Computed values

We ran MACE-MPA-0 (machine-learned potential) on Sr2ScTaO6 (P4/mmm) (remark: without LO-TO splitting) and found that its highest optical phonon frequency at Γ is 786 cm⁻¹.
Experimentally, AuSn4 (Ccce) has a = 6.516 Å (298 K, Bond X-ray diffractometry, on the paper's own axes). Experimentally, AuSn4 (Aea2) has a density of 8.931 g/cm³ (297.8 K, specific gravity of alloy at this composition). We ran r2SCAN on η-AuSn4 (#68) and found that its unit-cell edge length a is 6.492 Å, its b-axis length is 12.04 Å, its c lattice constant is 6.535 Å, its density is 8.737 g/cm³, its average nearest-neighbor distance is 2.892 Å and its shortest Sn–neighbor distance in the first coordination shell is 2.892 Å.
We ran PBE+D3(BJ) on Hf3ZrS8 (#12) (-1.5% biaxial strain in the (100) plane) and found that its unit-cell edge length a is 23.91 Å, its b-axis length is 3.557 Å, its c lattice constant is 6.152 Å, its density is 5.803 g/cm³, its average nearest-neighbor distance is 2.526 Å and its shortest S–neighbor distance in the first coordination shell is 2.522 Å.
We ran PBEsol on maricite NaMnPO4 (#62) (remark: not the ground state) and found that its magnetic moment per atom is 0.71 μB per atom.
When Sr4MoFe3O12 (P4/mmm) (-1.5% uniaxial strain along [100]) is calculated with PET-OMat-S (machine-learned potential), the volume is 12.4 Å^3/atom.
In experiments on Ga2O3 (monoclinic, C2/m), the formation enthalpy is -1089.1 kJ/mol (298 K). We ran MACE-MPA-0 (machine-learned potential) on delta-Ga2O3 and found that its formation energy from the elements is -1.99 eV atom⁻¹.
When Li2Hf2O5 (P4/mmm) is calculated with PBE (remark: doubtful), the directionally averaged hole effective mass (harmonic mean) is 1.727 m_e.
We ran PBEsol on Co2GeSi (#123) and found that its magnetic moment per atom is 0.20 μB per atom.
We ran PBE on KAlHf2O6 (#123) (remark: doubtful: it includes the strain energy of another functional's geometry) and found that its formation energy from the elements is -2.35 eV atom⁻¹.
When InGaNAs (P3m1) is calculated with PET-MAD-S 1.6 (machine-learned potential), the incompressibility is 78 GPa.
When CdHgSe2 (P-4m2) is calculated with r2SCAN+D3(BJ), the elastic tensor component C33 is 62.44 GPa, the elastic tensor component C44 is 21.14 GPa, the ν_VRH is 0.379, the polycrystalline longitudinal sound velocity is 3.258 km s⁻¹, the S-wave velocity of the polycrystalline material is 1.437 km s⁻¹ and the θD from the mean sound velocity is 157.4 K.
When NiCuIn (#156) is calculated with PBE, the mean density of states in a window of roughly ±0.2 eV centred on EF is 0.513 states/eV per atom and the mean Fermi velocity ⟨vF⟩ is 5.718 10⁵ m/s.
Experiment gives unstrained Mg3P2 (Ia-3) a band gap of 1.6 eV (approximate value). When Mg3P2 (#164) (-1% biaxial strain in the (0001) plane) is calculated with GW (G₀W₀@LDA), the calculated bandgap energy is 1.98 eV.
We ran PBE on TiFePtNi (#47) (on the lattice of MnFePtNi) and found that its mean density of states in a window of roughly ±0.2 eV centred on EF is 0.536 states/eV per atom, its mean Fermi velocity ⟨vF⟩ is 2.953 10⁵ m/s, its spin polarization ratio near the Fermi energy is -87.74 % and its maximum local spin moment is 2.242 Bohr magnetons.
We ran PET-OMat-S+D3(BJ) (machine-learned potential) on double perovskite Ba2ScNbO6 (+1.6% biaxial strain in the (001) plane) and found that its E_strain is 6.666 meV/atom and its average in-plane stress (σxx + σyy)/2 (tensile > 0) is 4.542 GPa.
We ran MACE-MPA-0 (machine-learned potential) on InGa3O6 (Cm) and found that its volume is 11.8 Å^3/atom.
When Sr2SnNbO6 (#123) is calculated with rSCAN, the mean density of states in a window of roughly ±0.2 eV centred on EF is 0.350 states/eV per atom.
When TaNbO5 (#10) (-1% biaxial strain in the (100) plane) is calculated with PBEsol, the volume is 17.0 Å^3/atom.
When Nb2W3 (#12) is calculated with PBE, the volume is 16.7 Å^3/atom.
In the lab, PtCo (P4/mmm) shows a volume of 13.34 Å³/atom (diffraction). When L11 PtCo (#166) is calculated with PBEsol, the volume is 13.1 Å^3/atom.
We ran PBEsol on Ru5Si3 (Pbam) (+1.6% biaxial strain in the (001) plane, other dimensions held) (remark: doubtful: the average over energy may be far from the value at the Fermi level itself, and can even change the other way) and found that its mean density of states in a window of roughly ±0.4 eV centred on EF is 0.757 states/eV per atom.
We ran PBE on BaRbFe4As4 (Cmmm) (spins ferromagnetic) and found that its volume is 20.1 Å^3/atom.
When PtAgCu2 (#123) is calculated with PBE, the lowest Γ-point phonon frequency excluding acoustic modes (imaginary reported as negative) is 31.16 cm⁻¹.
We ran HSE06@PBE on HfZrO4 (P-4m2) (-1.5% biaxial strain in the (001) plane) and found that its calculated bandgap energy is 6.40 eV.
When PbCaTiZrO6 (F-43m) is calculated with MACE-MPA-0 (machine-learned potential) (remark: without LO-TO splitting), the highest optical phonon frequency at Γ is 822 cm⁻¹.
As measured, unstrained Ca (α, Fm-3m) has a density of 1.55 g/cm³ (300 K). When fcc Ca (-1% uniaxial strain along [001]) is calculated with PBE, the density is 1.578 g/cm³, the average nearest-neighbor distance is 3.898 Å, the shortest Ca–neighbor distance in the first coordination shell is 3.898 Å, the maximum first-shell bond length around calcium is 3.926 Å and the mean strain normal to the load axis is 0.434 %.
We ran r2SCAN+rVV10 on Mg5SSe3Te (#44) (remark: doubtful) and found that its directionally averaged hole effective mass (harmonic mean) is 0.699 m_e.
We ran PET-OMat-S (machine-learned potential) on WZrS2Se2 (#6) (remark: doubtful: it includes the strain energy of another functional's geometry) and found that its formation energy from the elements is -0.90 eV atom⁻¹.
When a sheet of ZrSSe is calculated with HSEsol, the calculated bandgap energy is 1.28 eV.
We ran PET-MAD-S 1.6 (machine-learned potential) on InBAs2 (#160) and found that its volume is 20.5 Å^3/atom.
When ε-Bi2O3 (#56) (+1% biaxial strain in the (100) plane, other dimensions held) is calculated with PBEsol, the average nearest-neighbor distance is 2.130 Å, the shortest Bi–neighbor distance in the first coordination shell is 2.110 Å and the maximum first-shell bond length around bismuth is 2.554 Å.
When SbBN2 (#187) is calculated with LDA, the volume is 11.6 Å^3/atom.